PET-OMat-S (machine-learned potential) predicts that ZrPd4Pt4 (Cm, monoclinic) has a volume of 15.9 A^3/atom.
optB86b-vdW predicts that HfAuZn2 (F-43m) has a volume of 16.7 A^3/atom.
r²SCAN predicts that CoCuAl2 (Imm2, orthorhombic) has a volume of 12.2 A^3/atom.
PBEsol predicts that Ni5SiAs (P4/mmm, tetragonal) (-0.5% uniaxial deformation along [001]) has a volume of 11.5 A^3/atom.
r²SCAN gives AgLaSn (P4/nmm) a volume of 27.3 A^3/atom.
HSE06 gives ZrAg5Ga (P4/mmm) a volume of 19.4 A^3/atom.
TM predicts that ZnInAsSe (R3m) (+1% biaxial strain in the (0001) plane) has a volume of 25.8 A^3/atom.
PBEsol gives RbCsI2Se6 (Pm, monoclinic) a volume of 35.2 A^3/atom.
GFN1-xTB (tight binding) gives In3Ga2P4Sb (R3m, rhombohedral) a volume of 25.9 A^3/atom.
PBEsol gives V3PdCu (Fmm2, orthorhombic) (remark: doubtful: it relaxed to a cell whose proportions differ from the given one's by over 8%) a volume of 12.9 A^3/atom.
HSE06 gives Sr2Rh3Sn (R-3m) a volume of 20.5 A^3/atom.
LDA predicts that GaAl3P3Sb (R3m, rhombohedral) has a volume of 21.9 A^3/atom.
LDA gives Zr2AuC (P6_3/mmc, hexagonal) a volume of 16.2 A^3/atom.
HSE06 predicts that Sr3Ca2Bi2O2 (P-4m2) has a volume of 27.1 A^3/atom.
MACE-MPA-0 (machine-learned potential) gives Y4AgZn (P4/mmm, tetragonal) a volume of 27.1 A^3/atom.
MACE-MPA-0 (machine-learned potential) predicts that Al2BP3 (Imm2, orthorhombic) (+1.5% (001) biaxial strain) has a volume of 17.9 A^3/atom.
SevenNet-0 (machine-learned potential) gives ordered Ta1.5Nb1.5Ir (Pmm2, orthorhombic) a volume of 17.4 A^3/atom.
PBEsol predicts that MgAg2SiSe4 (I-42m, tetragonal) (+1.5% uniaxial deformation along [001]) has a volume of 24.6 A^3/atom.
LDA gives In2Sn (C2/m, monoclinic) a volume of 25.3 A^3/atom.
PBEsol+SOC gives LaAlF6 (Fm-3m, cubic) a volume of 17.6 A^3/atom.
PET-OMAD-S (machine-learned potential) gives Mg2ZnN2 (I4/mmm, tetragonal) (+1% uniaxial deformation along [100]) a volume of 11.9 A^3/atom.
r2SCAN+D3(BJ) predicts that Na2CsNbO4 (I-42m, tetragonal) has a volume of 17.6 A^3/atom.
MACE-MPA-0+D3(BJ) (machine-learned potential) predicts that Sc3InN4 (Pm-3m) (-1% uniaxial strain along [111]) has a volume of 11.5 A^3/atom.
MACE-MPA-0 (machine-learned potential) gives Y3PdAl3Ge2 (P-62m, hexagonal) a volume of 20.2 A^3/atom.
EAM (force field) gives alpha-Mg (-3.6% uniaxial deformation along [11-20]) a volume of 22.2 A^3/atom. Experiment gives unstrained Mg (P63/mmc) a volume of 23.24 Å³/atom (diffraction).
r²SCAN predicts that ZnIn3AsS4 (P1, triclinic) has a volume of 25.7 A^3/atom.
rMS-RPBEl gives LaCuAl2Ga (I4mm, tetragonal) (-3% (001) biaxial strain) a volume of 18.8 A^3/atom.
r2SCAN+SOC predicts that In6AsP2Sb3 (C2/m, monoclinic) has a volume of 24.8 A^3/atom.
MACE-MPA-0 (machine-learned potential) gives Na3Nb2BiO9 (P-3m1, trigonal) a volume of 13.5 A^3/atom.
HISS+SOC predicts that In4NSbPAs (Cm, monoclinic) (+0.75% uniaxial deformation along [010]) has a volume of 24.8 A^3/atom.
rMS-RPBEl predicts that AgSn2Te3 (Immm, orthorhombic) has a volume of 28.8 A^3/atom.
r²SCAN gives Nb4Ti3Mo2 (P-3m1, trigonal) a volume of 17.0 A^3/atom.